Relaxed structures from a DFT study of interstitial Mn in Al2O3 (R-3c)

They can include metastable forms and reference structures, such as a clean host or a free molecule. Learned potentials proposed many of the starting structures, and made any amorphous part.

A periodic cell (Al32MnO48, charge +5), relaxed in HSE06 with forces of up to 0.18 eV/Å left:
81
Lattice="-4.7595 -8.2436 0 -9.5189 0 0 -4.7595 -2.7479 -8.6638" pbc="T T T"
Al -14.276 -8.253 -8.428
Al -11.889 -4.084 -8.425
Al -7.174 -4.099 -8.426
Al -9.524 -8.224 -8.23
O -13.502 -6.745 -7.653
O -6.257 -5.526 -7.655
O -13.349 -9.596 -7.57
O -13.582 -4.172 -7.645
O -8.801 -4.226 -7.568
O -11.187 -2.609 -7.57
O -8.564 -9.573 -7.538
O -11.171 -8.388 -7.537
O -15.902 -8.309 -7.538
O -8.842 -6.718 -7.535
O -11.026 -5.462 -7.536
O -6.408 -2.662 -7.537
Al -11.87 -6.909 -6.802
Al -7.21 -6.855 -6.797
Al -9.526 -2.729 -6.764
Al -4.734 -2.674 -6.798
Al -14.295 -5.488 -6.661
Al -16.648 -9.604 -6.254
Al -11.916 -9.611 -6.252
Al -9.53 -5.461 -6.25
O -10.255 -9.754 -5.408
O -15.03 -9.742 -5.403
O -12.635 -8.052 -5.385
O -7.845 -8.1 -5.412
O -15.036 -6.777 -5.38
O -10.484 -6.831 -5.41
O -7.824 -5.614 -5.387
O -12.811 -5.472 -5.374
O -5.508 -4.196 -5.374
O -10.222 -3.992 -5.4
O -12.877 -2.764 -5.386
O -8.087 -2.698 -5.402
Al -14.268 -8.349 -4.59
Al -9.524 -8.228 -4.576
Al -7.27 -4.055 -4.586
Al -11.804 -4.02 -4.575
Mn -4.763 -5.476 -4.326
Al -11.781 -6.903 -4.063
Al -7.244 -6.935 -4.075
Al -9.525 -2.727 -4.075
Al -4.785 -2.605 -4.061
O -6.173 -8.193 -3.265
O -8.829 -6.964 -3.251
O -13.544 -6.758 -3.273
O -6.24 -5.485 -3.277
O -11.228 -5.342 -3.264
O -4.017 -4.179 -3.27
O -6.416 -2.904 -3.264
O -10.963 -8.258 -3.247
O -8.568 -4.126 -3.241
O -11.206 -2.857 -3.238
O -8.795 -1.2 -3.242
O -4.021 -1.214 -3.247
Al -9.52 -5.496 -2.401
Al -2.403 -1.352 -2.396
Al -7.135 -1.345 -2.397
Al -4.76 -5.472 -1.99
Al -14.317 -8.283 -1.852
Al -9.524 -8.228 -1.886
Al -11.842 -4.102 -1.852
Al -7.18 -4.049 -1.848
O -12.643 -8.296 -1.111
O -7.864 -8.348 -1.08
O -10.251 -6.731 -1.082
O -8.025 -5.495 -1.114
O -10.209 -4.239 -1.115
O -7.881 -2.57 -1.114
O -3.15 -2.648 -1.113
O -10.488 -1.384 -1.112
O -5.702 -1.361 -1.08
O -5.47 -6.788 -1.004
O -12.795 -5.433 -0.997
O -5.549 -4.212 -0.998
Al -9.528 -2.732 -0.421
Al -11.878 -6.858 -0.224
Al -7.162 -6.873 -0.224
Al -4.775 -2.704 -0.222

A periodic cell (Al32MnO48, net moment 1 μB), relaxed in HSE06:
81
Lattice="-4.7595 -8.2436 0 -9.5189 0 0 -4.7595 -2.7479 -8.6638" pbc="T T T"
Al -9.526 -8.256 -8.426
Al -11.898 -4.117 -8.426
Al -7.125 -4.121 -8.432
Al -14.268 -8.243 -8.338
O -13.35 -9.623 -7.572
O -8.599 -9.621 -7.576
O -15.926 -8.364 -7.577
O -11.172 -8.36 -7.582
O -13.535 -6.752 -7.573
O -8.768 -6.759 -7.616
O -10.967 -5.507 -7.604
O -6.187 -5.499 -7.61
O -13.537 -4.231 -7.58
O -8.793 -4.216 -7.613
O -11.172 -2.633 -7.582
O -6.407 -2.639 -7.582
Al -7.099 -6.876 -6.75
Al -11.899 -6.877 -6.721
Al -4.755 -2.752 -6.734
Al -9.524 -2.736 -6.727
Al -9.473 -5.499 -6.46
Al -11.894 -9.62 -6.25
Al -14.27 -5.494 -6.251
Al -16.661 -9.624 -6.246
O -7.67 -5.598 -5.515
O -15.008 -9.714 -5.416
O -10.247 -9.739 -5.415
O -12.64 -8.152 -5.411
O -7.86 -8.13 -5.431
O -10.49 -6.957 -5.43
O -15.151 -6.898 -5.426
O -12.625 -5.612 -5.414
O -5.467 -4.002 -5.421
O -10.314 -3.931 -5.427
O -12.828 -2.74 -5.407
O -8.066 -2.75 -5.428
Al -14.271 -8.253 -4.568
Al -9.503 -8.264 -4.575
Al -7.118 -4.109 -4.592
Al -11.934 -4.122 -4.549
Mn -9.518 -5.497 -4.331
Al -11.919 -6.886 -4.072
Al -7.104 -6.872 -4.114
Al -9.534 -2.731 -4.088
Al -4.766 -2.742 -4.095
O -6.209 -8.255 -3.256
O -6.397 -2.843 -3.252
O -10.971 -8.245 -3.235
O -8.722 -7.064 -3.236
O -13.57 -6.993 -3.242
O -6.412 -5.382 -3.249
O -3.887 -4.097 -3.237
O -8.547 -4.037 -3.233
O -11.177 -2.865 -3.232
O -8.79 -1.256 -3.248
O -4.03 -1.281 -3.247
O -11.368 -5.397 -3.149
Al -4.767 -5.5 -2.413
Al -7.143 -1.375 -2.413
Al -2.376 -1.371 -2.417
Al -9.565 -5.496 -2.202
Al -9.513 -8.259 -1.936
Al -14.282 -8.243 -1.929
Al -11.939 -4.118 -1.913
Al -7.139 -4.117 -1.943
O -12.63 -8.355 -1.081
O -7.865 -8.362 -1.081
O -10.244 -6.779 -1.05
O -5.501 -6.764 -1.083
O -12.85 -5.496 -1.053
O -8.07 -5.487 -1.059
O -5.503 -4.242 -1.09
O -7.866 -2.635 -1.081
O -3.112 -2.631 -1.087
O -10.439 -1.374 -1.087
O -5.687 -1.372 -1.091
O -10.269 -4.236 -1.047
Al -4.769 -2.752 -0.325
Al -11.912 -6.874 -0.231
Al -7.139 -6.877 -0.237
Al -9.511 -2.738 -0.237

A periodic cell (Al32MnO48, charge +5, net moment 2 μB), relaxed in HSE06:
81
Lattice="-4.7595 -8.2436 0 -9.5189 0 0 -4.7595 -2.7479 -8.6638" pbc="T T T"
Al -9.495 -8.27 -8.439
Al -11.906 -4.123 -8.433
Al -7.132 -4.106 -8.447
Al -14.279 -8.242 -8.225
O -8.739 -6.759 -7.672
O -10.995 -5.546 -7.67
O -8.815 -4.189 -7.669
O -8.581 -9.616 -7.58
O -11.132 -8.324 -7.559
O -13.548 -4.235 -7.59
O -6.409 -2.627 -7.57
O -13.315 -9.598 -7.537
O -15.929 -8.393 -7.534
O -13.575 -6.731 -7.53
O -6.251 -5.476 -7.545
O -11.164 -2.677 -7.547
Al -11.938 -6.859 -6.766
Al -7.122 -6.913 -6.776
Al -9.494 -2.71 -6.781
Al -4.748 -2.74 -6.755
Al -9.512 -5.497 -6.666
Al -16.664 -9.625 -6.242
Al -11.901 -9.634 -6.234
Al -14.286 -5.49 -6.239
O -15.003 -9.768 -5.412
O -10.264 -9.752 -5.418
O -12.596 -8.118 -5.41
O -7.869 -8.095 -5.395
O -15.234 -6.855 -5.41
O -10.294 -6.798 -5.399
O -12.597 -5.626 -5.397
O -8.003 -5.519 -5.398
O -10.259 -4.18 -5.4
O -5.459 -4.008 -5.409
O -8.099 -2.774 -5.393
O -12.84 -2.725 -5.409
Al -9.501 -8.351 -4.59
Al -14.283 -8.245 -4.586
Al -11.996 -4.081 -4.592
Al -7.057 -4.056 -4.596
Mn -9.518 -5.497 -4.332
Al -11.98 -6.938 -4.067
Al -7.041 -6.913 -4.071
Al -4.754 -2.749 -4.077
Al -9.536 -2.643 -4.072
O -6.197 -8.269 -3.253
O -10.938 -8.221 -3.27
O -13.578 -6.986 -3.254
O -8.778 -6.814 -3.263
O -11.033 -5.476 -3.265
O -6.44 -5.369 -3.266
O -8.742 -4.196 -3.264
O -3.803 -4.139 -3.253
O -11.168 -2.9 -3.268
O -6.441 -2.877 -3.253
O -4.034 -1.227 -3.251
O -8.773 -1.242 -3.245
Al -4.751 -5.504 -2.425
Al -7.137 -1.36 -2.429
Al -2.373 -1.369 -2.421
Al -9.526 -5.499 -1.997
Al -14.288 -8.255 -1.908
Al -9.543 -8.285 -1.882
Al -11.915 -4.081 -1.887
Al -7.1 -4.136 -1.897
O -12.628 -8.368 -1.093
O -7.874 -8.318 -1.116
O -5.49 -6.759 -1.073
O -12.786 -5.519 -1.118
O -5.463 -4.264 -1.134
O -7.906 -2.671 -1.104
O -3.109 -2.602 -1.129
O -10.457 -1.379 -1.084
O -5.723 -1.397 -1.126
O -10.223 -6.806 -0.994
O -8.043 -5.449 -0.994
O -10.299 -4.236 -0.991
Al -4.758 -2.753 -0.439
Al -11.905 -6.888 -0.216
Al -7.132 -6.871 -0.229
Al -9.542 -2.725 -0.223

A periodic cell (Al32MnO48, charge +2, net moment 3 μB), relaxed in HSE06 with forces of up to 0.13 eV/Å left:
81
Lattice="-4.7595 -8.2436 0 -9.5189 0 0 -4.7595 -2.7479 -8.6638" pbc="T T T"
Al -9.52 -8.264 -8.439
Al -11.912 -4.115 -8.433
Al -7.129 -4.119 -8.432
Al -14.276 -8.251 -8.278
O -13.345 -9.628 -7.551
O -8.595 -9.618 -7.58
O -15.932 -8.377 -7.551
O -11.167 -8.367 -7.585
O -8.757 -6.763 -7.646
O -13.562 -6.749 -7.551
O -10.992 -5.527 -7.648
O -6.231 -5.492 -7.563
O -13.55 -4.237 -7.575
O -8.809 -4.22 -7.634
O -11.169 -2.654 -7.563
O -6.418 -2.644 -7.58
Al -11.914 -6.892 -6.759
Al -7.124 -6.89 -6.755
Al -4.763 -2.753 -6.753
Al -9.514 -2.742 -6.743
Al -9.533 -5.522 -6.573
Al -16.665 -9.624 -6.252
Al -11.901 -9.633 -6.255
Al -14.275 -5.492 -6.249
O -10.434 -6.939 -5.49
O -15.01 -9.751 -5.403
O -10.26 -9.763 -5.42
O -12.64 -8.145 -5.417
O -7.871 -8.114 -5.413
O -15.212 -6.869 -5.413
O -12.61 -5.622 -5.408
O -7.895 -5.569 -5.41
O -10.273 -4.067 -5.414
O -5.468 -4.016 -5.408
O -8.081 -2.766 -5.399
O -12.832 -2.735 -5.412
Al -9.522 -8.324 -4.606
Al -14.284 -8.248 -4.575
Al -11.968 -4.098 -4.579
Al -7.075 -4.072 -4.563
Mn -9.519 -5.497 -4.332
Al -11.962 -6.923 -4.1
Al -7.069 -6.897 -4.084
Al -9.515 -2.671 -4.057
Al -4.753 -2.746 -4.089
O -6.205 -8.26 -3.251
O -10.957 -8.229 -3.264
O -13.57 -6.979 -3.255
O -11.142 -5.425 -3.253
O -6.427 -5.372 -3.255
O -4.028 -1.244 -3.26
O -8.765 -6.928 -3.249
O -8.603 -4.055 -3.173
O -3.825 -4.126 -3.25
O -11.166 -2.881 -3.25
O -6.397 -2.85 -3.246
O -8.778 -1.231 -3.242
Al -4.762 -5.503 -2.414
Al -7.137 -1.362 -2.408
Al -2.373 -1.37 -2.411
Al -9.504 -5.473 -2.09
Al -9.523 -8.252 -1.92
Al -14.274 -8.242 -1.91
Al -11.913 -4.105 -1.908
Al -7.123 -4.103 -1.904
O -12.619 -8.351 -1.084
O -7.868 -8.341 -1.1
O -5.488 -6.757 -1.089
O -12.806 -5.503 -1.1
O -5.475 -4.246 -1.112
O -7.87 -2.628 -1.078
O -3.105 -2.617 -1.112
O -10.443 -1.377 -1.083
O -5.692 -1.367 -1.112
O -10.229 -6.775 -1.029
O -8.045 -5.467 -1.015
O -10.281 -4.232 -1.017
Al -4.762 -2.743 -0.385
Al -11.908 -6.875 -0.231
Al -7.125 -6.88 -0.23
Al -9.517 -2.731 -0.224

A periodic cell (Al32MnO48, charge +2, net moment 1 μB), relaxed in HSE06:
81
Lattice="-4.7595 -8.2436 0 -9.5189 0 0 -4.7595 -2.7479 -8.6638" pbc="T T T"
Al -9.517 -8.261 -8.436
Al -11.911 -4.118 -8.436
Al -7.127 -4.116 -8.435
Al -14.275 -8.248 -8.279
O -8.593 -9.617 -7.58
O -15.932 -8.373 -7.551
O -11.157 -8.352 -7.566
O -8.763 -6.759 -7.638
O -13.561 -6.747 -7.55
O -10.987 -5.523 -7.64
O -6.23 -5.491 -7.566
O -13.548 -4.239 -7.581
O -8.803 -4.211 -7.637
O -11.172 -2.652 -7.564
O -6.416 -2.637 -7.579
O -13.342 -9.619 -7.547
Al -7.127 -6.887 -6.751
Al -4.759 -2.75 -6.754
Al -11.912 -6.875 -6.748
Al -9.515 -2.737 -6.746
Al -9.519 -5.499 -6.562
Al -16.665 -9.62 -6.251
Al -11.899 -9.629 -6.251
Al -14.273 -5.491 -6.251
O -10.257 -9.751 -5.417
O -15.007 -9.743 -5.41
O -12.619 -8.132 -5.408
O -7.871 -8.112 -5.408
O -15.211 -6.866 -5.411
O -10.398 -6.873 -5.431
O -12.61 -5.621 -5.406
O -7.891 -5.571 -5.422
O -10.27 -4.054 -5.426
O -5.468 -4.011 -5.416
O -8.077 -2.765 -5.403
O -12.832 -2.733 -5.413
Al -9.513 -8.313 -4.588
Al -14.28 -8.246 -4.573
Al -11.961 -4.098 -4.583
Al -7.079 -4.087 -4.583
Mn -9.519 -5.497 -4.332
Al -11.958 -6.907 -4.08
Al -7.076 -6.896 -4.08
Al -9.525 -2.681 -4.075
Al -4.757 -2.749 -4.09
O -6.206 -8.262 -3.251
O -10.96 -8.229 -3.26
O -6.427 -5.373 -3.258
O -3.827 -4.128 -3.252
O -11.166 -2.883 -3.255
O -6.419 -2.863 -3.255
O -4.03 -1.252 -3.253
O -13.569 -6.984 -3.247
O -8.767 -6.94 -3.237
O -11.146 -5.423 -3.241
O -8.639 -4.122 -3.232
O -8.781 -1.244 -3.246
Al -4.764 -5.504 -2.412
Al -7.138 -1.365 -2.412
Al -2.372 -1.375 -2.412
Al -9.518 -5.496 -2.102
Al -9.522 -8.258 -1.917
Al -14.278 -8.244 -1.909
Al -11.91 -4.107 -1.912
Al -7.126 -4.119 -1.915
O -12.621 -8.357 -1.084
O -7.866 -8.343 -1.099
O -5.489 -6.756 -1.082
O -12.807 -5.503 -1.097
O -5.476 -4.248 -1.113
O -7.881 -2.643 -1.097
O -3.106 -2.622 -1.112
O -10.444 -1.378 -1.083
O -5.696 -1.376 -1.116
O -10.234 -6.783 -1.026
O -8.05 -5.472 -1.023
O -10.274 -4.236 -1.025
Al -4.762 -2.747 -0.384
Al -11.91 -6.879 -0.228
Al -7.126 -6.877 -0.227
Al -9.52 -2.734 -0.227

A periodic cell (Al32MnO48, charge +2, net moment 5 μB), relaxed in HSE06 with forces of up to 0.14 eV/Å left:
81
Lattice="-4.7595 -8.2436 0 -9.5189 0 0 -4.7595 -2.7479 -8.6638" pbc="T T T"
Al -9.521 -8.263 -8.441
Al -11.912 -4.112 -8.441
Al -7.122 -4.117 -8.442
Al -14.278 -8.245 -8.242
O -8.753 -6.757 -7.67
O -10.993 -5.53 -7.671
O -8.809 -4.203 -7.67
O -8.599 -9.611 -7.574
O -11.159 -8.362 -7.575
O -6.216 -5.486 -7.575
O -13.54 -4.236 -7.574
O -11.18 -2.642 -7.575
O -6.416 -2.643 -7.574
O -13.343 -9.624 -7.534
O -15.939 -8.365 -7.534
O -13.552 -6.745 -7.534
Al -11.9 -6.885 -6.751
Al -7.126 -6.866 -6.751
Al -9.53 -2.742 -6.75
Al -4.759 -2.75 -6.756
Al -9.519 -5.497 -6.629
Al -16.668 -9.611 -6.248
Al -11.901 -9.632 -6.248
Al -14.266 -5.493 -6.248
O -10.394 -6.897 -5.492
O -7.868 -5.558 -5.49
O -10.294 -4.041 -5.492
O -10.264 -9.761 -5.415
O -15.008 -9.739 -5.406
O -12.621 -8.132 -5.406
O -7.877 -8.104 -5.393
O -15.205 -6.867 -5.406
O -12.597 -5.618 -5.394
O -5.456 -4.013 -5.415
O -8.083 -2.772 -5.394
O -12.837 -2.721 -5.415
Al -9.525 -8.328 -4.595
Al -14.279 -8.245 -4.574
Al -11.967 -4.078 -4.595
Al -7.065 -4.087 -4.594
Mn -9.519 -5.497 -4.332
Al -11.973 -6.908 -4.069
Al -7.07 -6.917 -4.068
Al -9.512 -2.666 -4.068
Al -4.758 -2.75 -4.089
O -10.954 -8.223 -3.269
O -6.44 -5.376 -3.269
O -3.832 -4.128 -3.257
O -11.16 -2.89 -3.27
O -6.416 -2.862 -3.257
O -4.03 -1.256 -3.257
O -6.2 -8.274 -3.248
O -13.581 -6.982 -3.248
O -8.744 -6.953 -3.171
O -11.169 -5.437 -3.172
O -8.643 -4.098 -3.171
O -8.773 -1.234 -3.248
Al -4.771 -5.502 -2.415
Al -7.137 -1.363 -2.415
Al -2.37 -1.384 -2.415
Al -9.518 -5.498 -2.034
Al -9.507 -8.253 -1.913
Al -14.278 -8.245 -1.907
Al -11.911 -4.129 -1.913
Al -7.137 -4.109 -1.912
O -12.621 -8.351 -1.089
O -7.857 -8.353 -1.088
O -5.497 -6.759 -1.089
O -12.821 -5.509 -1.088
O -5.485 -4.25 -1.129
O -7.878 -2.633 -1.088
O -3.098 -2.629 -1.129
O -10.438 -1.384 -1.089
O -5.695 -1.371 -1.129
O -10.228 -6.792 -0.993
O -8.044 -5.464 -0.992
O -10.284 -4.238 -0.993
Al -4.76 -2.75 -0.421
Al -11.915 -6.877 -0.221
Al -7.125 -6.882 -0.222
Al -9.516 -2.732 -0.222

A periodic cell (Al32MnO48, charge +4, net moment 3 μB), relaxed in DD-RSH-CAM:
81
Lattice="-4.7595 -8.2436 0 -9.5189 0 0 -4.7595 -2.7479 -8.6638" pbc="T T T"
Al -9.511 -8.266 -8.437
Al -11.92 -4.119 -8.437
Al -7.124 -4.106 -8.437
Al -14.278 -8.244 -8.219
O -8.744 -6.755 -7.664
O -10.998 -5.539 -7.663
O -8.815 -4.195 -7.663
O -8.583 -9.617 -7.581
O -13.554 -4.247 -7.581
O -6.42 -2.625 -7.581
O -13.32 -9.599 -7.536
O -15.929 -8.396 -7.536
O -11.14 -8.329 -7.545
O -13.585 -6.737 -7.536
O -6.253 -5.486 -7.546
O -11.161 -2.673 -7.546
Al -11.95 -6.866 -6.782
Al -7.118 -6.918 -6.781
Al -9.488 -2.707 -6.782
Al -4.759 -2.75 -6.769
Al -9.52 -5.496 -6.672
Al -16.667 -9.629 -6.253
Al -11.885 -9.621 -6.253
Al -14.283 -5.484 -6.253
O -15.004 -9.771 -5.41
O -10.255 -9.758 -5.414
O -12.596 -8.114 -5.409
O -7.867 -8.094 -5.393
O -15.235 -6.853 -5.41
O -10.283 -6.792 -5.39
O -12.593 -5.632 -5.393
O -8.014 -5.514 -5.39
O -10.258 -4.19 -5.39
O -5.462 -4.007 -5.414
O -8.097 -2.768 -5.393
O -12.839 -2.729 -5.414
Al -9.501 -8.357 -4.592
Al -14.279 -8.245 -4.574
Al -12.004 -4.083 -4.592
Al -7.051 -4.052 -4.592
Mn -9.518 -5.497 -4.332
Al -11.986 -6.942 -4.071
Al -7.033 -6.911 -4.071
Al -4.759 -2.75 -4.09
Al -9.536 -2.637 -4.071
O -10.94 -8.227 -3.27
O -8.779 -6.805 -3.273
O -11.023 -5.48 -3.273
O -6.445 -5.362 -3.27
O -8.754 -4.203 -3.273
O -3.802 -4.141 -3.253
O -11.171 -2.901 -3.27
O -6.441 -2.881 -3.254
O -4.033 -1.224 -3.253
O -6.198 -8.266 -3.249
O -13.575 -6.987 -3.249
O -8.782 -1.236 -3.249
Al -4.754 -5.511 -2.41
Al -7.152 -1.374 -2.41
Al -2.37 -1.366 -2.41
Al -9.518 -5.499 -1.991
Al -9.549 -8.288 -1.881
Al -14.278 -8.245 -1.894
Al -11.919 -4.077 -1.882
Al -7.087 -4.128 -1.881
O -12.617 -8.37 -1.082
O -7.876 -8.321 -1.117
O -5.484 -6.748 -1.082
O -12.784 -5.509 -1.117
O -5.452 -4.258 -1.127
O -7.897 -2.666 -1.118
O -3.108 -2.598 -1.127
O -10.455 -1.378 -1.082
O -5.717 -1.396 -1.127
O -10.222 -6.8 -1.001
O -8.04 -5.456 -1
O -10.293 -4.24 -1
Al -4.759 -2.75 -0.445
Al -11.913 -6.888 -0.226
Al -7.117 -6.876 -0.226
Al -9.526 -2.729 -0.226

A periodic cell (Al32MnO48, charge +3, net moment 2 μB), relaxed in DD-RSH-CAM:
81
Lattice="-4.7595 -8.2436 0 -9.5189 0 0 -4.7595 -2.7479 -8.6638" pbc="T T T"
Al -9.515 -8.262 -8.437
Al -11.914 -4.117 -8.437
Al -7.126 -4.112 -8.436
Al -14.278 -8.245 -8.252
O -8.587 -9.616 -7.582
O -11.15 -8.338 -7.555
O -8.757 -6.753 -7.649
O -10.989 -5.529 -7.649
O -6.241 -5.49 -7.556
O -13.551 -4.244 -7.582
O -8.81 -4.208 -7.648
O -11.165 -2.66 -7.556
O -6.418 -2.629 -7.581
O -13.331 -9.608 -7.543
O -15.931 -8.383 -7.544
O -13.572 -6.742 -7.544
Al -11.933 -6.868 -6.764
Al -7.125 -6.902 -6.764
Al -9.499 -2.722 -6.764
Al -4.759 -2.75 -6.762
Al -9.52 -5.497 -6.612
Al -16.666 -9.624 -6.254
Al -11.89 -9.623 -6.253
Al -14.28 -5.487 -6.254
O -15.005 -9.76 -5.41
O -10.254 -9.754 -5.415
O -12.606 -8.12 -5.409
O -7.867 -8.106 -5.402
O -15.224 -6.859 -5.409
O -10.338 -6.825 -5.398
O -12.603 -5.627 -5.402
O -7.957 -5.547 -5.396
O -10.259 -4.125 -5.397
O -5.466 -4.008 -5.414
O -8.086 -2.762 -5.402
O -12.836 -2.732 -5.415
Al -9.505 -8.337 -4.586
Al -14.279 -8.245 -4.572
Al -11.985 -4.09 -4.586
Al -7.067 -4.066 -4.586
Mn -9.519 -5.497 -4.332
Al -11.97 -6.928 -4.077
Al -7.052 -6.904 -4.077
Al -9.532 -2.658 -4.076
Al -4.758 -2.749 -4.091
O -10.951 -8.232 -3.262
O -8.778 -6.87 -3.266
O -11.079 -5.448 -3.266
O -6.434 -5.368 -3.261
O -8.698 -4.17 -3.266
O -3.813 -4.135 -3.254
O -11.17 -2.889 -3.262
O -6.431 -2.875 -3.254
O -4.033 -1.235 -3.253
O -6.201 -8.262 -3.248
O -13.571 -6.987 -3.249
O -8.783 -1.24 -3.248
Al -4.758 -5.508 -2.409
Al -7.148 -1.372 -2.41
Al -2.371 -1.37 -2.409
Al -9.518 -5.498 -2.051
Al -9.538 -8.273 -1.899
Al -14.278 -8.244 -1.901
Al -11.912 -4.092 -1.899
Al -7.105 -4.126 -1.899
O -12.619 -8.366 -1.082
O -7.873 -8.334 -1.107
O -5.487 -6.751 -1.081
O -12.796 -5.505 -1.108
O -5.465 -4.252 -1.12
O -7.888 -2.656 -1.108
O -3.106 -2.612 -1.12
O -10.45 -1.378 -1.082
O -5.706 -1.387 -1.12
O -10.227 -6.787 -1.015
O -8.048 -5.466 -1.014
O -10.28 -4.242 -1.015
Al -4.759 -2.75 -0.411
Al -11.912 -6.883 -0.227
Al -7.124 -6.877 -0.226
Al -9.522 -2.733 -0.227

A periodic cell (Al32MnO48, charge +2, net moment 1 μB), relaxed in DD-RSH-CAM:
81
Lattice="-4.7595 -8.2436 0 -9.5189 0 0 -4.7595 -2.7479 -8.6638" pbc="T T T"
Al -9.52 -8.258 -8.437
Al -11.91 -4.115 -8.437
Al -7.126 -4.118 -8.437
Al -14.278 -8.245 -8.271
O -8.592 -9.615 -7.581
O -11.16 -8.351 -7.568
O -8.765 -6.752 -7.642
O -10.984 -5.521 -7.642
O -6.227 -5.492 -7.566
O -13.548 -4.24 -7.58
O -8.806 -4.216 -7.641
O -11.17 -2.647 -7.567
O -6.417 -2.634 -7.58
O -13.341 -9.617 -7.547
O -15.934 -8.37 -7.546
O -13.559 -6.746 -7.546
Al -4.759 -2.75 -6.754
Al -11.913 -6.875 -6.747
Al -7.13 -6.884 -6.746
Al -9.514 -2.736 -6.746
Al -9.519 -5.497 -6.574
Al -16.665 -9.62 -6.253
Al -11.895 -9.625 -6.252
Al -14.276 -5.491 -6.252
O -10.254 -9.753 -5.415
O -15.006 -9.744 -5.408
O -12.618 -8.128 -5.408
O -7.869 -8.115 -5.406
O -15.213 -6.866 -5.408
O -10.394 -6.872 -5.432
O -12.609 -5.62 -5.405
O -7.896 -5.571 -5.424
O -10.269 -4.056 -5.428
O -5.47 -4.009 -5.415
O -8.079 -2.76 -5.405
O -12.834 -2.734 -5.415
Al -9.512 -8.316 -4.585
Al -14.278 -8.245 -4.57
Al -11.962 -4.094 -4.583
Al -7.084 -4.082 -4.583
Mn -9.519 -5.497 -4.332
Al -11.953 -6.912 -4.08
Al -7.075 -6.901 -4.08
Al -9.525 -2.678 -4.078
Al -4.759 -2.75 -4.093
O -10.958 -8.235 -3.258
O -6.428 -5.374 -3.258
O -3.824 -4.128 -3.256
O -11.168 -2.879 -3.257
O -6.419 -2.866 -3.255
O -4.032 -1.25 -3.255
O -6.203 -8.261 -3.248
O -13.567 -6.986 -3.248
O -8.768 -6.939 -3.235
O -11.141 -5.424 -3.239
O -8.643 -4.122 -3.231
O -8.783 -1.242 -3.248
Al -4.761 -5.504 -2.412
Al -7.142 -1.37 -2.411
Al -2.372 -1.374 -2.41
Al -9.519 -5.497 -2.09
Al -9.523 -8.259 -1.917
Al -14.278 -8.245 -1.909
Al -11.908 -4.111 -1.917
Al -7.124 -4.12 -1.916
O -12.621 -8.36 -1.083
O -7.867 -8.348 -1.096
O -5.489 -6.755 -1.083
O -12.811 -5.503 -1.097
O -5.478 -4.248 -1.117
O -7.877 -2.644 -1.095
O -3.103 -2.624 -1.117
O -10.445 -1.379 -1.082
O -5.696 -1.377 -1.117
O -10.231 -6.779 -1.022
O -8.053 -5.474 -1.021
O -10.272 -4.242 -1.021
Al -4.759 -2.75 -0.392
Al -11.911 -6.877 -0.226
Al -7.127 -6.88 -0.226
Al -9.517 -2.736 -0.226

A periodic cell (Al32MnO48, net moment 1 μB), relaxed in DD-RSH-CAM with forces of up to 0.16 eV/Å left:
81
Lattice="-4.7595 -8.2436 0 -9.5189 0 0 -4.7595 -2.7479 -8.6638" pbc="T T T"
Al -9.524 -8.255 -8.428
Al -11.899 -4.116 -8.426
Al -7.127 -4.122 -8.432
Al -14.269 -8.242 -8.339
O -13.351 -9.622 -7.574
O -8.596 -9.62 -7.579
O -15.927 -8.359 -7.577
O -11.173 -8.365 -7.584
O -13.539 -6.753 -7.572
O -8.776 -6.754 -7.607
O -10.966 -5.507 -7.602
O -6.189 -5.499 -7.604
O -13.539 -4.233 -7.581
O -8.794 -4.224 -7.604
O -11.173 -2.627 -7.585
O -6.409 -2.638 -7.583
Al -11.9 -6.883 -6.718
Al -7.104 -6.872 -6.738
Al -4.756 -2.751 -6.735
Al -9.527 -2.734 -6.723
Al -9.486 -5.497 -6.457
Al -11.896 -9.62 -6.252
Al -14.269 -5.496 -6.251
Al -16.661 -9.621 -6.248
O -7.679 -5.607 -5.483
O -15.006 -9.709 -5.416
O -10.248 -9.744 -5.415
O -12.647 -8.153 -5.412
O -7.858 -8.131 -5.429
O -10.507 -6.974 -5.424
O -15.155 -6.895 -5.42
O -12.626 -5.614 -5.418
O -5.466 -4.001 -5.422
O -10.321 -3.91 -5.423
O -12.833 -2.737 -5.412
O -8.065 -2.749 -5.431
Al -14.273 -8.252 -4.567
Al -9.506 -8.271 -4.574
Al -11.938 -4.114 -4.559
Al -7.111 -4.105 -4.587
Mn -9.518 -5.497 -4.331
Al -11.926 -6.89 -4.076
Al -7.099 -6.881 -4.104
Al -9.531 -2.724 -4.089
Al -4.764 -2.743 -4.096
O -6.204 -8.258 -3.251
O -6.39 -2.842 -3.252
O -10.972 -8.246 -3.232
O -8.716 -7.086 -3.24
O -13.571 -6.993 -3.241
O -11.358 -5.388 -3.18
O -6.411 -5.381 -3.245
O -3.883 -4.099 -3.243
O -8.53 -4.02 -3.239
O -11.179 -2.863 -3.234
O -8.789 -1.251 -3.248
O -4.031 -1.286 -3.247
Al -4.768 -5.499 -2.412
Al -7.141 -1.375 -2.411
Al -2.377 -1.374 -2.415
Al -9.551 -5.498 -2.205
Al -9.51 -8.261 -1.94
Al -14.281 -8.243 -1.928
Al -11.934 -4.122 -1.925
Al -7.138 -4.112 -1.945
O -12.628 -8.357 -1.08
O -7.864 -8.368 -1.078
O -10.243 -6.771 -1.059
O -5.498 -6.762 -1.082
O -12.849 -5.496 -1.059
O -8.071 -5.488 -1.061
O -10.262 -4.241 -1.056
O -5.499 -4.242 -1.091
O -7.865 -2.63 -1.079
O -3.111 -2.635 -1.086
O -10.441 -1.374 -1.084
O -5.686 -1.372 -1.089
Al -4.769 -2.752 -0.324
Al -11.91 -6.873 -0.232
Al -7.138 -6.878 -0.237
Al -9.514 -2.74 -0.235
